With r2SCAN meta-GGA, we obtain for As₂Ga₅P₂Sb (I-4m2, no. 119) an aggregate shear-wave velocity V_S of 3.085 km s⁻¹ and an elastic-constant Debye temperature T_D of 358.9 K. Calculations on KRb₂Sc₃Te₆ (Cm, no. 8) with M06 yield a calculated E_g of 2.34 eV. With MACE-MPA-0 (machine-learned potential), we obtain for AuGa (Pnma, no. 62) a ΔE_f of -0.24 eV atom⁻¹. Calculations on Hg₂Mg₃SSe₄ (R3m, no. 160) with DFT (PBEsol) (remark: without LO-TO splitting) yield a highest-frequency Γ mode without LO–TO splitting of 350 cm⁻¹. Calculations on As₂BrClMg₂S₄ (Cm, no. 8) with vdW-DF3-opt1 yield a ΔE_f of -1.03 eV atom⁻¹. With DFT-LDA, we obtain for cubic mercury telluride (F-43m, no. 216) ((001) in-plane biaxial strain of -4.5%) a lowest zone-center optical phonon frequency (negative if imaginary) of 118.6 cm⁻¹. Calculations on Cd₂HgMg₂Se₅ (Imm2, no. 44) with r2SCAN meta-GGA (remark: without LO-TO splitting) yield a highest-frequency Γ mode without LO–TO splitting of 291 cm⁻¹. With r2SCAN meta-GGA, we obtain for MgNY₃ (Pm-3m, no. 221) ((001) in-plane biaxial strain of -1.5%) (remark: without LO-TO splitting) a highest-frequency Γ mode without LO–TO splitting of 358 cm⁻¹. With PET-OMat-S (machine-learned potential), we obtain for Au₄Sn₃ (I4/mmm, no. 139) a ΔE_f of -0.09 eV atom⁻¹. Calculations on CuMo₄ (I4/m, no. 87) with HSE06 hybrid DFT yield a density of states N(E) averaged over approximately E_F ± 0.2 eV of 0.647 states/eV per atom. In the lab, unstrained BN (cubic (zincblende), F-43m) shows a refractive index of 2.117 (at 589 nm, 300 K). Calculations on BN (F-43m) (-1% uniaxial strain along [001]) with HSE06+BSE yield a refractive index at λ = 589 nm from the Bethe–Salpeter equation of 2.239. Calculations on BrHgI₃Ti₂ (Cm, no. 8) with r2SCAN meta-GGA yield a cell volume per atom of 33.4 Å³ per atom. Calculations on AlCuS₄Zn₂ (I-4, no. 82) with HSE06 hybrid DFT (remark: without LO-TO splitting) yield a highest-frequency Γ mode without LO–TO splitting of 442 cm⁻¹. With WC, we obtain for LaMgPtGe2 (I-4m2) (on the lattice of SrMgPtGe2) a density of states N(E) averaged over approximately E_F ± 0.2 eV of 0.262 states/eV per atom. With DFT (PBEsol), we obtain for MgS₃Te₂Zn₄ (Imm2, no. 44) (ε_[100] = -1%, uniaxial) (remark: without LO-TO splitting) a highest-frequency Γ mode without LO–TO splitting of 352 cm⁻¹. As measured, Mg3NSb (Pm-3m) has a smallest direct gap of 1.3 eV (film, 295 K, optical absorption onset). Calculations on Mg₃NSb (Pm-3m, no. 221) (external pressure of 4 GPa) with HSE06 hybrid DFT yield a calculated minimum direct band gap of 1.540 eV. With r2SCAN meta-GGA, we obtain for BGaP₂ (P-4m2, no. 115) (+1% strain along [001], no Poisson relaxation) a calculated E_g of 0.64 eV. With DFT (PBEsol), we obtain for CN₂VW₂ (C2, no. 5) (external pressure of 5 GPa) (remark: without LO-TO splitting) a highest-frequency Γ mode without LO–TO splitting of 746 cm⁻¹. Calculations on F₆Fr₃La (I4/m, no. 87) with HSE06 hybrid DFT yield a calculated minimum direct band gap of 6.989 eV. Calculations on Cr6S (P-31m) with HSE06 hybrid DFT yield an elastic modulus C33 of 283.7 GPa, an elastic modulus C44 of 95.00 GPa, an isotropic Poisson ratio (VRH) of 0.408, a polycrystalline longitudinal sound velocity of 6.591 km s⁻¹, an aggregate shear-wave velocity V_S of 2.600 km s⁻¹ and an elastic-constant Debye temperature T_D of 385.3 K. Calculations on Hg₆In₃Nb₂Ta (Cmmm, no. 65) with HSE06 hybrid DFT yield a calculated E_g of 0.00 eV. Calculations on Ag₂Cl₆GaNa (R3, no. 146) with DFT (PBEsol) (remark: without LO-TO splitting) yield a highest-frequency Γ mode without LO–TO splitting of 278 cm⁻¹. With r2SCAN meta-GGA, we obtain for AlGaSc₆Si₄ (C2/m, no. 12) ((001) in-plane biaxial strain of +0.8%) a density of states N(E) averaged over approximately E_F ± 0.4 eV of 0.514 states/eV per atom, an elastic strain energy of 1.874 meV atom⁻¹ and a mean biaxial stress (tension positive) of 1.948 GPa. Calculations on SSeTe₂Zn₄ (Cm, no. 8) (ε_[010] = -3%, uniaxial) with DFT (PBEsol) yield an elastic strain energy of 5.277 meV atom⁻¹ and a σ (uniaxial, tension positive) of -2.355 GPa. With HSE06 hybrid DFT, we obtain for MnNb₂Ti₃ (R-3m, no. 166) a calculated E_g of 0.00 eV. With DFT (PBEsol), we obtain for CdInPS (R3m, no. 160) (ε_[0001] = +1.2%, uniaxial) a cell volume per atom of 25.2 Å³ per atom. Experimentally, Bi2O3 (P21/c) at ambient pressure has a static permittivity of 18.2 (298 K, at 2 MHz). With DFT (PBEsol), we obtain for alpha-Bi2O3 (P21/c) (at 15 GPa) a static dielectric constant κ of 31.8. With G0W0+BSE, we obtain for CClN (Pmmn, no. 59) (external pressure of 1.5 GPa) a refractive index at λ = 589 nm from the Bethe–Salpeter equation of 1.659. Calculations on LiFeF6 (R-3) with DFT-LDA yield a B_0 of 43 GPa. With HSE06 hybrid DFT, we obtain for FeSn₄ (I4/mmm, no. 139) a calculated E_g of 0.00 eV. With DFT (PBEsol), we obtain for As₂In₄NP (Cm, no. 8) (+3% strain along [001], no Poisson relaxation) a lowest zone-center optical phonon frequency (negative if imaginary) of 35.79 cm⁻¹. Calculations on cesium tetrafluoroaluminate (P4/mmm, no. 123) with DD-PBE0 yield a calculated E_g of 12.74 eV.